compound; symmetry; case; observed; theory; remark; result
GaSbSeTe2; -; sheet; -; DFT-PBEsol; doubtful; ionization potential 4.62 eV
ordered W0.5Mo0.5O3; P4mm; -; -; DFT (LDA); doubtful: the gap is so narrow that the bands may be crossed or inverted; computed smallest direct gap 0.119 eV
ScPb2BiO6; Amm2; -; -; SevenNet-0+D3(BJ) (machine-learned potential); without LO-TO splitting; top optical phonon 625 cm⁻¹
GaAl2AsSb2; Imm2; pressurized to 1.5 GPa; -; DFT-PBEsol; -; "longest distance from Sb to its first shell of neighbours 2.650 Å; change in volume -2.428 %"
CaGa2; P63/mmc; -; a = 4.471, c = 7.392 Å (Guinier powder XRD); DFT (r2SCAN); -; "lattice constant a 4.443 Å; lattice constant c 7.366 Å; density 4.735 g/cm³; mean distance to the nearest neighbour 2.757 Å; shortest distance from Ga to its first shell of neighbours 2.644 Å; longest distance from Ga to its first shell of neighbours 3.354 Å"
Cs4PtPd; R-3m; -; -; DFT-PBE; doubtful: it includes the strain energy of another functional's geometry; energy of formation -0.07 eV per atom
Co4Zr4Ge7; I4/mmm; -; a = 13.228, c = 5.229 Å (V-phase); DFT-PBE; -; "lattice constant a 13.27 Å; lattice constant c 5.245 Å"
In4PAsSb2; P3m1; -; -; hybrid DFT (HSE06); -; computed band gap 0.00 eV
Ti6NbN7; R-3m; -0.75% [0001] uniaxial strain; -; DFT-PBE; -; computed band gap 0.00 eV
Y2In2AlN5; R-3m; -; -; DFT-PBEsol; -; hole mass (harmonic mean over directions) 0.622 m_e
ZrV5CN5; P3m1; +1% biaxial strain in the (0001) plane; -; GFN1-xTB (tight binding); doubtful: it relaxed to a cell whose proportions differ from the given one's by over 8%; "energy relative to the unstrained cell 3.577 meV/atom; mean in-plane stress, positive in tension 4.009 GPa"
Zr2Si3C3Sn2; P3m1; -; -; rev-vdW-DF2; -; volume 16.5 Å³ per atom
VMoN2; R-3m; at the lattice parameters of TaMoN2; -; DFT-PBE; -; "mean distance to the nearest neighbour 2.174 Å; mean distance from the V site to its 6 nearest neighbours 2.154 Å"
alpha-silicon nitride; -; +2.4% [11-20] uniaxial strain; -; DFT-PBE; -; mean transverse strain -0.575 %
magnesium silicon nitride; R3m; -; MgSiN2 (wurtzite-type superstructure, orthorhombic, Pna21): band gap 5.6 eV (powder, X-ray absorption and emission spectroscopy); GW (G0W0 from PBE); -; computed band gap 3.16 eV
α-tin(II) sulfide; -; (100) biaxial strain, ε = -2.4%; unstrained SnS (Pnma): band gap 1.1 eV; HSE06@PBE; -; computed band gap 0.90 eV